With DFT-PBEsol, we obtain for BaMoRuAs2 in I-4m2 (remark: without LO-TO splitting) a highest zone-center phonon frequency of 269 cm-1.
With DFT-PBEsol, we obtain for LuVN2 in P6_3/mmc (remark: doubtful: the gap is so narrow that the bands may be crossed or inverted) a calculated smallest direct gap of 0.131 eV.
Calculations on TiSi4C5 in I-4 with GLLB-SC yield a calculated band gap of 3.15 eV.
Calculations on La2YMoO6 in P1 with WC (remark: not the ground state; doubtful: it includes the strain energy of another functional's geometry) yield an energy of mixing from Y3MoO6 and La3MoO6 in the R-3 structure of 10.56 meV/atom.
With DFT-r2SCAN, we obtain for InScGaY2N5 in Cm a mean electron effective mass of 0.34 m_e.
Calculations on IrRuSi2 in Pmn2_1 with optB88-vdW yield a volume of 14.0 Å³/atom.
Calculations on CdI2-type vanadium(IV) telluride (-4.5% biaxial strain in the (0001) plane) with DFT (LDA) yield a lowest optical phonon at the zone centre (negative if imaginary) of 108.0 cm⁻¹.
With DFT-PBEsol, we obtain for SrCd3S4 in P4/mmm a volume of 21.6 Å³/atom.
With r²SCANh, we obtain for In2ZrF6 in P-3m1 (-2.4% biaxial strain in the (0001) plane) a calculated band gap of 3.86 eV.
Calculations on BaCdTiSe4 in P4/nbm (on the lattice of BaZnTiSe4) with DFT-HSE06 yield a calculated smallest direct gap of 2.740 eV.
With DFT-HSE06, we obtain for Rb2HgSe in Fm-3m a volume of 36.4 Å³/atom.
Calculations on In2S2Se in I4_1md with DFT-PBEsol yield an elastic constant C33 of 33.05 GPa, an elastic constant C44 of 11.66 GPa, a Poisson's ratio (Hill average) of 0.250, a longitudinal speed of sound in a polycrystal of 2.797 km/s, a transverse speed of sound in a polycrystal of 1.615 km/s and an elastic Debye temperature of 170.9 K.
Calculations on HfCuSn in P63mc with mBEEF yield a volume of 17.9 Å³/atom.
Calculations on LaPtAs in I4_1md with DFT-HSE06 yield a lowest optical phonon at the zone centre (negative if imaginary) of 41.76 cm⁻¹.
Calculations on TiPd7 in Fm-3m (+1.5% biaxial strain in the (001) plane) with GFN1-xTB (tight binding) yield an energy relative to the unstrained cell of 2.407 meV/atom and a mean in-plane stress, positive in tension of 1.657 GPa.
With rVV10, we obtain for ordered ZrS0.5Se1.5 in C2/m a volume of 25.4 Å³/atom.
Calculations on ordered In0.2Al0.8Sb0.6As0.4 in I-4m2 with DFT-r2SCAN yield a lowest optical phonon at the zone centre (negative if imaginary) of 51.73 cm⁻¹.
With PBEsol+U, we obtain for ZnHfO3 in R3c (remark: doubtful) a hole mass (harmonic mean over directions) of 1.621 m_e.
Calculations on Ag2SiS3 in Cc with AM05 yield a formation energy of -0.34 eV/atom.
Calculations on CsWBr6 in R-3m (+4.5% biaxial strain in the (0001) plane, other dimensions held) with DFT (LDA) (remark: without LO-TO splitting) yield a highest zone-center phonon frequency of 235 cm-1.
When N2 (Pa-3) is measured, the optical gap is 8.5 eV (film, 6 K, VUV absorption). Calculations on α-elemental nitrogen in Pa-3 with rVV10 yield a calculated band gap of 6.99 eV.
Calculations on Li2SiSSe2 in Imm2 with DFT-HSE06 yield a calculated band gap of 1.42 eV.
Calculations on Rb3TaSeTe3 in R3m with PET-OMat-S (machine-learned potential) yield a lowest optical phonon at the zone centre (negative if imaginary) of 31.33 cm⁻¹.
Calculations on BaLaV2O5 in P4/mmm with PBEsol+SOC yield a density of states within about 0.2 eV of the Fermi level of 0.797 states/eV per atom, a largest spin moment on one atom of 1.531 μB and a largest orbital moment on one atom, in size of 0.038 μB.
Calculations on CdIn2GeSb2As2 in Fmm2 with DFT-r2SCAN yield a bulk modulus of 51 GPa.
With DFT-PBEsol, we obtain for InGa3Al2As6 in Cm a calculated smallest direct gap of 0.480 eV.
Calculations on Mg5ZnO6 in P-4m2 with DFT-r2SCAN yield a formation energy of -2.57 eV/atom.
Calculations on InGa2B2As5 in R3m (at 1.5 GPa) with HISS+SOC yield a volume of 19.4 Å³/atom.
With MACE-MPA-0 (machine-learned potential), we obtain for ordered In0.5Al0.5P0.5Sb0.5 in R3m (+1.2% uniaxial strain along [1-100]) a volume of 27.9 Å³/atom.
With DFT-PBEsol, we obtain for tantalum monoarsenide in I4_1md (+0.5% uniaxial strain along [001]) a calculated band gap of 0.00 eV.
Calculations on KNaCdTe2 in I-4m2 with DFT-PBEsol (remark: without LO-TO splitting) yield a highest zone-center phonon frequency of 210 cm-1.
With optPBE-vdW, we obtain for ScAgSSe in Cm a mean electron effective mass of 0.54 m_e.